Computed values

When trigonal Co2SbO6 (#162) is calculated with r2SCAN+U, the largest local moment is 0.88 μ_B, the net magnetization is 0.00 T and the energetic preference for ferromagnetism over the lowest-lying alternative ordering is -16 meV per magnetic atom.
We ran r2SCAN on Ti6PbBi (Pm-3) and found that its largest local moment is 0.70 μ_B, its net magnetization is 0.46 T, its magnitude of the spin polarisation of the Fermi-level density of states is 35 % and its energetic preference for ferromagnetism over the lowest-lying alternative ordering is 14 meV per magnetic atom.
We ran r2SCAN on cubic PrMnCo4 (#216) (remark: 4f moments left out) and found that its largest local moment is 4.03 μ_B, its net magnetization is 1.34 T, its magnitude of the spin polarisation of the Fermi-level density of states is 76 % and its energetic preference for ferromagnetism over the lowest-lying alternative ordering is 78 meV per magnetic atom.
When C15 TiFe2 (#227) is calculated with r2SCAN, the largest local moment is 2.49 μ_B, the net magnetization is 0.99 T and the magnitude of the spin polarisation of the Fermi-level density of states is 6 %. Experimentally, TiFe2 (P63/mmc) has an ordered moment of 1.4 μB (for Fe, the largest, on the 6h site, at 4 K).